Calculated properties

HgIn2Te2Se2 (P2) by r²SCAN+D3(BJ) => calculated energy band gap 0.86 eV
B11 TiCu, (100) in-plane biaxial strain of -1.2% by r2SCAN => calculated energy band gap 0.00 eV
MgHfPt4Zn2 (P4/mmm) by r²SCAN+SOC => calculated energy band gap 0.00 eV
HfZr2Ru3 (P4/mmm) by HSEsol => calculated energy band gap 0.00 eV
MgLaCuAu (R3m), on the lattice of MgLaPtAu by HSE06 => calculated energy band gap 0.00 eV
CdInPS (R3m), uniaxial [0001] strain of -1.2% by PBEsol0 => calculated energy band gap 2.13 eV
InGa2AlSb4 (P-42m) by PBEsol+D3(BJ) (remark: doubtful: the gap is so narrow that the bands may be crossed or inverted) => calculated energy band gap 0.02 eV
VCr (Pm-3m) by GW (G0W0 from PBE) => calculated energy band gap 0.00 eV
NbAl2 (P6/mmm) by HSE06 => calculated energy band gap 0.00 eV
Nb3Au2 (I4/mmm), uniaxial [100] strain of -1.5% by BLYP => calculated energy band gap 0.00 eV
cubic perovskite strontium ferrate(IV) by HSE06 => calculated energy band gap 0.00 eV [experiment: SrFeO3 (Pm-3m): band gap 0.0 eV (film, ellipsometry)]
Ba2Ra4As3I3 (P-1) by N12-SX => calculated energy band gap 1.96 eV